Mg6S3Te2Se (P31m) by PET-OMAD-S (machine-learned potential) => formation energy per atom -1.15 eV/atom
Ta2O5 (Pmmn) by r2SCAN => total-energy difference E − E_I4/mmm -163.6 meV per atom
NiCrPO5 (C2/c) by PBE+U => largest atomic spin magnetic moment 2.900 μB
rhombohedral nickelous oxide (R-3m) by PBE => V/N 9.2 A^3/atom; vs experiment: NiO (Fm-3m): volume = 9.11 Å³/atom (diffraction)
ZnSe (Fm-3m) by LDA => DOS within ~0.2 eV of EF 0.307 states/eV per atom, avg. Fermi velocity vF 5.153 10⁵ m/s, G_Hill 51.13 GPa, Young's modulus E in the Hill approximation 130.8 GPa, VRH Poisson's ratio 0.280, vL (polycrystal) 4.962 km/s; vs experiment: ZnSe (F-43m): shear modulus = 29 GPa (polycrystal, 298 K), Young's modulus = 67.2 GPa (polycrystal, 298 K, chemical vapour deposited), longitudinal speed of sound = 4.58 km/s; ZnSe (zinc blende, F-43m): Poisson's ratio = 0.28
tetragonal HfNbO4 (P-4m2), uniaxial [001] strain of +2% by PBEsol => average transverse strain -0.216 %
scheelite hafnium germanate, uniaxial [100] strain of -0.5% by PET-OMat-S (machine-learned potential) => E_strain 0.276 meV per atom, uniaxial stress (tension positive) -1.608 GPa
orthorhombic ordered GeS0.5Se0.5 (Pmn21) by LDA => V/N 20.1 A^3/atom
IrPt3Ni4Si8 (Pm), +0.8% uniaxial strain along [100] by PBE => DOS within ~0.4 eV of EF 0.277 states/eV per atom
tetragonal Pb2SnTiO6 (P4/mmm) by revTPSS (remark: doubtful) => electron band mass 0.68 m₀
monoclinic TiMoGeSi3 (C2), -2.25% biaxial strain parallel to (001), zero out-of-plane strain by PET-MAD-S 1.6 (machine-learned potential) => E_strain 16.91 meV per atom, mean in-plane stress σ∥ (positive = tensile) -9.146 GPa
triclinic ordered Hf0.75Zr0.25O2 (P1) by LDA (remark: doubtful: it includes the strain energy of another functional's geometry) => formation energy per atom -3.94 eV/atom